DFT results

Be2 Na2 O3 (space group P2_1/c)
functional: MACE-MPA-0+D3(BJ) (machine-learned potential)
atomic volume: 9.0 Å³/atom

In2GaAlN4 (space group P3m1)
functional: PET-OMat-S (machine-learned potential)
atomic volume: 13.6 Å³/atom

N2 Si1 Zn1(11-20) (space group R3m), 9.2 Å thick film
functional: PBEsol
valence band maximum below the vacuum level: 5.46 eV

C2 V1 W1 (space group Pmm2), B_C (next to 4 V and 2 W), 25% B substitution
functional: PBE
N(E) within ~0.4 eV of EF: 0.785 states/eV per atom
DOS spin polarization near EF: -4.57 %
total magnetization of the cell: 0.460 Bohr magnetons
largest atomic spin magnetic moment: 0.131 Bohr magnetons

B1 Mg6 N1 Zn2 (space group P4/mmm), neutral V_Zn, 40 atoms per supercell
functional: PBE
average nearest-neighbor outward relaxation at the defect site: 0.098 Å
displacement d_max of the most displaced host atom: 0.158 Å

Co3 Cu1 Ni2 (space group P-3m1)
functional: EAM (force field)
Voigt–Reuss–Hill shear modulus: 69.87 GPa
Young's modulus E in the Hill approximation: 183.8 GPa
elastic modulus C11: 286.5 GPa
elastic modulus C12: 118.4 GPa
elastic modulus C13: 94.24 GPa
elastic modulus C33: 304.9 GPa

LiFeSSe (space group P3m1), (11-20) surface, 8.8 Å film
functional: PET-OMat-S (machine-learned potential)
surface energy γ: 0.07 J/m^2

Ge1 Sb4 Se8 Sn1, Si_Sb (site 3 of 4) in a sheet, 25% Si substitution
functional: PBE
remark: doubtful
workfunction: 5.14 eV

RuNiSi2 (space group Pmn21), (100) surface, 9.0 Å film
functional: r²SCAN
workfunction: 4.69 eV

Au, film with its surfaces parallel to the (111) planes, ~12 Å thick, outermost Au replaced by Fe
functional: AM05
workfunction: 4.41 eV

As1 Co2 Ga1, film with its surfaces parallel to the (001) planes, with a thickness of about 9 Å, orientation given in the ordered crystal's own axes
functional: SCAN
remark: doubtful
computed Eg: 0.00 eV

rutile GeO2, Sb_Ge, doped at 1 in 8, biaxially strained by -2% in the (001) plane
functional: PBE
remark: doubtful
substitution energy E_sub: 2.48 eV

Hf1 S2 Te2 Zr1 (space group Pm)
functional: r²SCAN
remark: doubtful: the k-mesh, or the interpolation on it, may be too coarse
N(E) within ~0.2 eV of EF: 0.155 states/eV per atom

Ta1 Ti3 (space group Fm-3m)
functional: PBEsol
magnetic moment per atom: 0.00 Bohr magnetons per atom

orthorhombic MgGeN2 (space group Pna21), (010) surface, 10.0 Å film
functional: PBE0@PBE
computed Eg: 4.15 eV
expt.: MgGeN2 (Pna21): band gap 4.28 eV (film, optical transmittance)

fluorite-type CoSi2 (space group Fm-3m), Pd_Co, 12.5% Pd substitution
functional: PBE
N(E) within ~0.4 eV of EF: 0.326 states/eV per atom

Bi1 Nb2 S4 Sb1 (space group P-3m1), Cl_S (site 2 of 2), substitution level 1/16
functional: PBE
lattice parameter a: 3.379 Å
c lattice constant: 17.62 Å
⟨dNN⟩ (dopant site, 3-fold coordination): 2.549 Å
relative variation of the volume per atom: 0.596 %

Al2 As1 P1 (space group Cm), neutral P_As, in-plane biaxial strain of -3.6%, (11-20) orientation (pseudocubic {110}), 36-atom simulation cell, elemental phases as reference
functional: SCAN
remark: doubtful: it includes the strain energy of another functional's geometry
E_f: -0.45 eV

Heusler FeCo2Ge(110) (space group Fm-3m), 8.1 Å thick film
functional: PBEsol
remark: doubtful: it includes the strain energy of another functional's geometry
surface energy γ: 1.94 J/m^2

Br2 H1 Mg1 Rb1 (space group Pmmm)
functional: HSE06@PBE
computed maximum gap around the Fermi energy: 5.183 eV
computed energy separation between the highest filled and lowest empty states: 5.183 eV

AgBiO2 (space group C2/m), (010) surface, 8.8 Å film
functional: PBE+D3(BJ)
EA: 3.30 eV

TlGaTeSe (space group Ama2), As substituting for Se (site 2 of 2), 1 in 8
functional: r²SCAN
substitution energy E_sub: 1.87 eV

N3 Nb1 Ta2(10-10) (space group P-62c), 13.6 Å thick film
functional: r²SCAN
computed Eg: 0.00 eV

N1 Na1 Sn1 (space group P6_3mc)
functional: PBEsol
lattice parameter a: 3.321 Å
c lattice constant: 10.88 Å
mass per unit volume: 4.975 g/cm³
average nearest-neighbour interatomic distance: 2.295 Å
shortest interatomic contact: 2.199 Å
expt.: a = 3.331, c = 10.892 Å (220 K, diffraction)

Mg1 O4 Sc2 (space group Fd-3m), neutral V_Sc, 28 atoms per supercell
functional: PBEsol
average nearest-neighbor outward relaxation at the defect site: 0.232 Å
displacement d_max of the most displaced host atom: 0.259 Å

Cs2ClBr (space group R-3m), I substituting for Br, 1 in 7
functional: PBE0
computed maximum gap around the Fermi energy: 5.973 eV
computed energy separation between the highest filled and lowest empty states: 5.973 eV

C3 Ge2 Si5 (space group Imm2), Ga_Si (site 3 of 3), 10% Ga substitution
functional: PBEsol
lattice parameter a: 3.245 Å
b: 17.11 Å
c lattice constant: 5.025 Å
⟨dNN⟩ (dopant site, 2-fold coordination): 2.048 Å
relative variation of the volume per atom: 0.930 %

As1 Ba1 Ni2 P1 (space group I4mm)
functional: LDA
N(E) within ~0.2 eV of EF: 0.749 states/eV per atom

Fe1 Ni1 Si2(001) (space group P2_1), 4.5 Å thick film
functional: PBE
remark: doubtful
average nearest-neighbour interatomic distance: 2.291 Å
distance between the top and bottom atomic planes of the slab: 2.755 Å
shortest interatomic contact: 2.265 Å

zinc-blende InP (space group F-43m)
functional: PBE
lattice parameter a: 5.947 Å
mass per unit volume: 4.605 g/cm³
average nearest-neighbour interatomic distance: 2.575 Å
shortest interatomic contact: 2.575 Å
expt.: a = 5.869 Å (zincblende, table headed low temperature), density 4.81 g/cm³

BiF5 (space group I4/m), Ir substituting for Bi, 1 in 4
functional: HSEsol
computed maximum gap around the Fermi energy: 1.076 eV
computed energy separation between the highest filled and lowest empty states: 0.685 eV
total magnetization of the cell: 2.004 Bohr magnetons
largest atomic spin magnetic moment: 1.325 Bohr magnetons

Ga4SeS3 (space group Imm2), neutral Se vacancy, 32-atom cell, from the pure elements
functional: PBE+D3(BJ)
E_f: 2.69 eV